First-principles data

At the PBE+D3(BJ) level, a sheet of Sb2STe2 in R3m (3 layers) (remark: doubtful) shows a vacuum work function of 3.87 eV. In experiments on Sb2STe2 (R-3m), the work function is 5 eV (single crystal, (0001) face, two-photon photoemission).

According to PBE+D3(BJ), an atomically thin sheet of NbS₂Se₂W in No. 6 (layer number N = 1) has an energy of cleavage of 0.60 J m-2.